First-principles data

Sn$_2$O$_3$H$_2$ in R-3, rhombohedral / PBE0@PBE (remark: doubtful: the cells may differ in a second way, such as a distortion that only some of them made, so their differences needn't come from the stated change) / computed smallest direct gap 3.287 eV
CsHClF in Ima2 / LDA / computed band gap 4.87 eV
CaCo$_2$O$_4$ in Cmcm, orthorhombic / LDA (remark: doubtful: it includes the strain energy of another functional's geometry) / formation energy -1.88 eV/atom
Li$_2$TaNbO$_6$ in R3, rhombohedral / LAK / hole mass (harmonic mean over directions) 2.056 m_e
rocksalt ZnTe in Fm-3m, cubic / CHGNet 0.3.0 (machine-learned potential) / bulk modulus 44 GPa; vs expt.: ZnTe (cubic ZnS type, F-43m): bulk modulus = 51 GPa (mean cation polyhedral modulus, equals crystal's by symmetry)
TiNbCo$_4$Al$_2$ in P-4m2, tetragonal, (001) biaxial strain, ε = +1% / PET-OMat-S (machine-learned potential) / volume 13.1 Å³/atom
AgIn in P-6m2, +2% uniaxial strain along [11-20], other dimensions held / PBEsol / computed band gap 0.00 eV
ordered Si$_{0.5}$Sn$_{0.5}$O$_2$ in Cmmm, orthorhombic / PBE / lowest optical phonon at the zone centre (negative if imaginary) 142.2 cm⁻¹ / mean electronic relative permittivity 4.156
δ-WN, (11-20) biaxial strain, ε = -1% / PBE / density of states within about 0.2 eV of the Fermi level 0.486 states/eV per atom / mean Fermi velocity 7.292 10⁵ m/s / energy relative to the unstrained cell 5.277 meV/atom / mean in-plane stress, positive in tension -8.264 GPa
ordered Ge$_{0.25}$Si$_{0.75}$O$_2$ in P-4m2, tetragonal, P = 6 GPa / rigid-ion Morse (force field) / volume 17.2 Å³/atom
Ga4Al2N3As3 in P3m1 / PBEsol / volume 16.4 Å³/atom
B3 ZnO / PBE0 / computed smallest direct gap 3.068 eV; vs expt.: band gap = 3.27 eV (zinc blende)
Pb$_2$ZrTiO$_6$ in Imm2, orthorhombic / PBEsol / formation energy -2.49 eV/atom
bcc Fe in Im-3m, at 2 GPa / MACE-MPA-0 (machine-learned potential) / shear modulus (Hill average) 100.9 GPa / Young's modulus (Hill average) 259.9 GPa / elastic constant C11 294.8 GPa / elastic constant C12 159.5 GPa / elastic constant C44 131.8 GPa / Poisson's ratio (Hill average) 0.288; vs expt.: Fe (Im-3m) at ambient pressure: Young's modulus = 205 GPa (polycrystal, mean of compiled measurements); Fe (bcc, Im-3m) at ambient pressure: C12 = 136 GPa (single crystal, 298 K), C44 = 117 GPa; Fe (α bcc, Im-3m) at ambient pressure: shear modulus = 82 GPa; Fe (α, bcc, Im-3m) at ambient pressure: C11 = 237 GPa (single crystal, 298 K), Poisson's ratio = 0.29
Cu$_2$InAlO$_4$ in C2/m, monoclinic, -0.5% [100] uniaxial strain / SevenNet-0+D3(BJ) (machine-learned potential) / energy relative to the unstrained cell 0.249 meV/atom / uniaxial stress, positive in tension -1.327 GPa
hcp Cu, (11-20) biaxial strain, ε = +2% / MACE-MPA-0 (machine-learned potential) (remark: without LO-TO splitting) / highest zone-center phonon frequency 216 cm-1
ScMn2Sb2 in P-3m1 / PET-OMat-S (machine-learned potential) / bulk modulus 37 GPa
ordered In$_{0.5}$Al$_{0.5}$N in R-3m, rhombohedral / HSE06@PBE / computed smallest direct gap 3.519 eV; vs expt.: In0.5Al0.5N (alloy, wurtzite, P63mc): optical gap = 2.56 eV (film, sputtered on sapphire, degenerate n-type 10^20-10^21 cm-3, Burstein-Moss shifted)
PbSnAs$_2$ in P-6m2, hexagonal / PET-MAD-S 1.6 (machine-learned potential) / volume 30.3 Å³/atom
TaNbVN3 in Pm, +2.4% biaxial strain in the (100) plane / PBE / density of states within about 0.4 eV of the Fermi level 0.140 states/eV per atom / energy relative to the unstrained cell 25.26 meV/atom / mean in-plane stress, positive in tension 16.18 GPa
Cs2PdI6 in I4/mmm, #139 / BLYP / computed smallest direct gap 0.805 eV
Ag3Cu3Bi2 in Pmm2, +3% biaxial strain in the (001) plane, other dimensions held / PBE / computed band gap 0.00 eV
In3AlP3As in Pmmm / PBE / density of states within about 0.2 eV of the Fermi level 0.528 states/eV per atom
Ta$_2$O$_5$ in Cmmm, orthorhombic / r2SCAN (remark: doubtful: it includes the strain energy of another functional's geometry) / formation energy -3.10 eV/atom; vs expt.: Ta2O5 (phase not stated): formation enthalpy = -2050 kJ/mol, or -3.035 eV/atom (298 K)
VBr3, sheet, +0.5% biaxial strain in its plane / PBEsol / largest spin moment on one atom 1.836 μB
Cs$_2$Ag$_2$TiSe$_4$ in P4$_2$/mcm, tetragonal, cell parameters taken from Cs$_2$Ag$_2$TiS$_4$ / PBEsol / mean distance to the nearest neighbour 2.692 Å / mean distance from the Se site to its 3 nearest neighbours 2.517 Å
BaHfS$_3$ in Pm-3m, cubic / MACE-MPA-0 (machine-learned potential) / formation energy -1.82 eV/atom
CrTaO$_4$ in Cmcm, orthorhombic / PBE / net magnetic moment 0.50 μB/atom
Ti$_2$PtNiSi$_4$ in Pm, monoclinic / MACE-MPA-0 (machine-learned potential) / volume 14.7 Å³/atom
Cd$_5$Zn$_5$S$_2$Te$_8$ in Cm, monoclinic / PBEsol / shortest distance from Cd to its first shell of neighbours 2.511 Å / longest distance from Cd to its first shell of neighbours 2.792 Å
cuprite Cu$_2$O / GW (G₀W₀@LDA) / computed smallest direct gap 1.330 eV; vs expt.: band gap = 2.1 eV (cuprite)
KBaHfNbO$_6$ in F-43m, cubic / HSE06@PBE / computed smallest direct gap 4.316 eV